Zr3O (space group P6322), Sc substituting for Zr, 1 in 18
functional: r2SCAN
density of states within about 0.4 eV of the Fermi level: 0.639 states/eV per atom

Hf3Cu4Si2 (space group No. 189)
functional: r2SCAN+SOC
remark: doubtful: it includes the strain energy of another functional's geometry
formation energy: -0.5 eV/atom

RbPS3 (space group No. 71), Sn dopant on a P site, on 1 of 8 sublattice sites
functional: PBE0
calculated widest gap near the Fermi level: 2.436 eV
largest spin moment on one atom: 0.198 μB

Hf5In3, thin (110)-oriented layer, roughly 11 Å in thickness, a {100} face of the cubic parent, outermost indium substituted with gallium
functional: HSE06
calculated band gap: 0.0 eV

cinnabar-type CdTe, Cl dopant on a Te site, on 1 of 12 sublattice sites
functional: PET-OMAD-S (machine-learned potential)
substitution energy: -0.5 eV

LiMn3S4F2 (space group No. 164), Sn dopant on a Mn site (next to 3 F and 3 S), on 1 of 9 sublattice sites
functional: PBEsol+DMFT
largest lasting moment of a d shell in the paramagnet: 4.726 μB
largest instantaneous moment of a d shell: 4.751 μB

LaIrZn (space group No. 62)
functional: PBEsol
formation energy: -0.6 eV/atom

BaPtBiO6 (space group P312), neutral Cu interstitial, 27-atom cell, from the pure elements
functional: r2SCAN
formation energy: -2.4 eV

Ti6CuSe2 (space group No. 189)
functional: SevenNet-0 (machine-learned potential)
bulk modulus: 98 GPa

CaPt3B (space group No. 187), neutral H in an interstitial position, 30-atom supercell, referenced to the pure elements
functional: PBEsol
formation energy: 0.4 eV

In5Ga2P4As3 (space group No. 8), neutral vacant As site (next to 1 Ga and 3 In), 42-site supercell
functional: r2SCAN
mean outward shift of the defect site's first shell of neighbours: -0.232 Å
largest shift of a host atom: 0.735 Å

ZrIr2Si (space group Cmcm)
functional: v2-sregTM
density of states within about 0.2 eV of the Fermi level: 0.582 states/eV per atom

Pt9NiSi5 (space group No. 119), neutral H in an interstitial position, 30-site supercell
functional: HSE06
density of states within about 0.4 eV of the Fermi level: 0.242 states/eV per atom

MgZnBi (space group No. 12)
functional: LDA
density of states within about 0.2 eV of the Fermi level: 0.273 states/eV per atom

ZnSnPSb (space group Cc), (010) surface, 12.7 Å film
functional: r2SCAN
calculated smallest direct gap: 0.946 eV

MnSb2O6 (space group No. 162)
functional: HSE06
calculated band gap: 2.4 eV
experiment: MnSb2O6 (P321): band gap 1.78 eV (nanostructure, photoacoustic spectroscopy)

MgW4Ir5 (space group No. 123)
functional: PBEsol
formation energy: -0.3 eV/atom

Ca4Rh2Zn3 (space group C2/m)
functional: PET-OMat-S (machine-learned potential)
lowest optical phonon at the zone centre (negative if imaginary): 72.61 cm⁻¹

Ta2NbCo9 (space group No. 166)
functional: MACE-MPA-0 (machine-learned potential)
remark: without LO-TO splitting
highest zone-center phonon frequency: 269 cm-1

MgCu4Sn-type MgLaNi4, Cd dopant on a Mg site, on 1 of 4 sublattice sites
functional: r2SCAN
density of states within about 0.4 eV of the Fermi level: 0.820 states/eV per atom

Mg2Rh (1 1 0) (space group No. 139), 8.9 Å thick
functional: r2SCAN
calculated band gap: 0.0 eV

La3PdPtGe4 (space group No. 8)
functional: r2SCAN
mean distance from Pt to its 3 nearest neighbours: 2.473 Å
mean distance from Pd to its 3 nearest neighbours: 2.474 Å

CuTl2PbN6O12 (space group No. 69)
functional: r2SCAN
remark: doubtful: this method may have relaxed the cell to another structure than the given one
largest spin moment on one atom: 0.541 μB

AgCuAu2Sn2 (0 1 0) (space group No. 67), 13.3 Å thick
functional: r2SCAN
work function: 4.6 eV

BaCu2In (space group R-3m), (11-20) surface, 6.7 Å film
functional: rev-vdW-DF2
density of states within about 0.2 eV of the Fermi level: 0.791 states/eV per atom

KBa3Nb4O12 (space group No. 123), neutral Nb interstitial, 40-atom supercell, referenced to the pure elements
functional: vdW-DF-cx
remark: doubtful: it includes the strain energy of another functional's geometry
formation energy: 6.5 eV

TaNi2Al3 (space group No. 123), neutral vacant Ni site, 24-atom supercell, referenced to the pure elements
functional: r2SCAN
formation energy: 1.2 eV

L21 HoCu2In (1 1 0), 9.2 Å thick
functional: PBEsol
net magnetic moment: 0.9 μB/atom

Zn8S5Se3 (space group No. 160), neutral vacant Se site (site 3 of 3), 48-atom supercell, referenced to the pure elements
functional: HSE06
remark: doubtful: it includes the strain energy of another functional's geometry
formation energy: 3.5 eV

Pd7Ag2, (10-11) film, about 11 Å thick ({311} on the underlying cubic axes)
functional: PBEsol
density of states within about 0.2 eV of the Fermi level: 1.512 states/eV per atom

pseudobrookite-type MgTi2O5, Ir dopant on a Mg site, on 1 of 6 sublattice sites
functional: PBEsol
remark: doubtful
net spin moment of the cell: 0.207 μB
largest spin moment on one atom: 0.018 μB

Ti3Au4Al (space group I4/mmm), (100) surface, 11.0 Å film
functional: r2SCAN
remark: doubtful: it includes the strain energy of another functional's geometry
surface energy: 1.4 J/m2